When gallium trichloride (space group C2/m, #12) is calculated with r2SCAN+D4, the enthalpy of formation is -1.3 eV atom⁻¹. In experiments on GaCl3 (C2/m), the formation enthalpy is -525 kJ/mol (298 K, thermochemical tables).

We ran DFT-r2SCAN on GaGe2MnZn (space group Cmme, #67) and found that its enthalpy of formation is 0.1 eV atom⁻¹.

We ran r2SCAN+rVV10 on YAl3C3 (space group P63/mmc) and found that its enthalpy of formation is -0.4 eV atom⁻¹.

When KAuCl3 (space group I4/m) is calculated with r2SCAN+rVV10, the enthalpy of formation is -1.2 eV atom⁻¹.

When OsRuTi2 (space group Fm-3m, #225) is calculated with DFT-r2SCAN, the enthalpy of formation is -0.8 eV atom⁻¹.

We ran DFT-PBE on CaSi2Zn2 (space group I4/mmm, #139) and found that its enthalpy of formation is -0.3 eV atom⁻¹.

When tin tungstate (space group Pc, #7) is calculated with DFT-r2SCAN, the enthalpy of formation is -2.0 eV atom⁻¹. In the lab, SnWO4 (phase not stated) shows a formation enthalpy of -1163 kJ/mol (298 K).

When Hf2Zr3Ir3H (space group P63/mcm) is calculated with DFT-r2SCAN, the enthalpy of formation is -0.8 eV atom⁻¹.